[HSE12s] Sn2PbSi (P-6m2), on the lattice of Sn2GeSi: calculated band-gap energy = 0.00 eV
[PBEsol] BaRh2GeP (I4mm, tetragonal): formation energy from the elements = -0.93 eV per atom
[r²SCAN] In3Al2AsN2P2 (Cm): average volume per atom = 19.2 Å3/atom
[r²SCAN] Sc2Ni2GeSi (P-6m2) (remark: without LO-TO splitting): highest-frequency Γ mode without LO–TO splitting = 362 1/cm
[PBEsol+DMFT] Pd4PtAg4 (I4/mmm, tetragonal), +1% uniaxial strain parallel to [001]: largest long-lived d-shell local moment in the paramagnetic state = 0.035 μB, max. instantaneous d moment = 0.644 μB, mass enhancement factor = 1.044
[PBEsol+DMFT] Rh2PtIn (I4/mmm, tetragonal): largest long-lived d-shell local moment in the paramagnetic state = 0.165 μB, max. instantaneous d moment = 1.239 μB, mass enhancement factor = 1.179
[HSE06] Ca3GeO (Imma, orthorhombic): average volume per atom = 21.0 Å3/atom; vs experimental value: Ca3GeO (Pm-3m): volume 21.14 Å³/atom (diffraction)
[r²SCAN] In4As3Sb (Amm2, orthorhombic): lattice parameter a = 4.399 Å, lattice parameter b = 8.820 Å, lattice parameter c = 12.45 Å, ρ = 5.541 g/cm3, mean nearest-neighbour distance = 2.669 Å
[HSE06] CaAg2SnSe4 (I-4): calculated smallest direct gap = 1.467 eV
[r2SCAN+D3(BJ)] C2H3AgClN (P21/m, monoclinic): mean radius of the first coordination shell around the silver site = 2.031 Å
[PBEsol] Na2ZrSe3 (C2/m, monoclinic): total (electronic + ionic) dielectric constant = 22.3
[PET-MAD-S 1.6 (machine-learned potential)] LiTaF6 (Fm-3m): formation energy from the elements = -3.50 eV per atom
[HSE06] AuInPd2 (P4/mmm, tetragonal): c33 = 154.3 GPa, c44 = 68.10 GPa, isotropic Poisson ratio (VRH) = 0.409
[PBEsol] Hf2TiCN2 (Imm2, orthorhombic): longitudinal sound velocity v_l (polycrystalline) = 6.801 km s⁻¹, transverse sound velocity v_t of the polycrystalline aggregate = 4.076 km s⁻¹, Θ_D (elastic) = 603.0 K
[PBEsol] CdHg2ZnTeS3 (Amm2, orthorhombic): Voigt–Reuss–Hill shear modulus = 17.86 GPa, E_VRH = 48.55 GPa, highest zone-center phonon frequency of the computed cell = 286.4 1/cm, ΔH_mix relative to CdHg2ZnTe4 (Amm2) and CdHg2ZnS4 (Amm2) = 9.795 meV atom⁻¹, isotropic Poisson ratio (VRH) = 0.359, longitudinal sound velocity v_l (polycrystalline) = 3.543 km s⁻¹
[SG4] Sn5S2Se2Te (R3m, rhombohedral) (remark: doubtful: it includes the strain energy of another functional's geometry): formation energy from the elements = -0.41 eV per atom
[r2SCAN+SOC] Fe5Ge (P-3m1, trigonal): net magnetic moment μ = 2.16 μB/atom
[r²SCAN] Sr2C3 (Pnnm, orthorhombic): average volume per atom = 20.1 Å3/atom
[SCAN+rVV10] Lu3TaO7 (C2221, orthorhombic): calculated smallest direct gap = 3.822 eV
[PBEsol] BaAu2SiSe4 (I222): average volume per atom = 26.3 Å3/atom
[AM05] WMoPt2 (Pmm2, orthorhombic) (remark: doubtful: it includes the strain energy of another functional's geometry): formation energy from the elements = -0.31 eV per atom
[LDA] HgTe (Pnma, orthorhombic): calculated band-gap energy = 0.00 eV; vs experimental value: HgTe (zincblende, F-43m): band gap 0.0 eV (298 K, zero-gap, direct)
[r2SCAN+SOC] Na4Li2PSb (Amm2, orthorhombic): electron band mass = 0.16 mₑ
[PBEsol] Cd2SnO4 (Pbam): calculated band-gap energy = 0.48 eV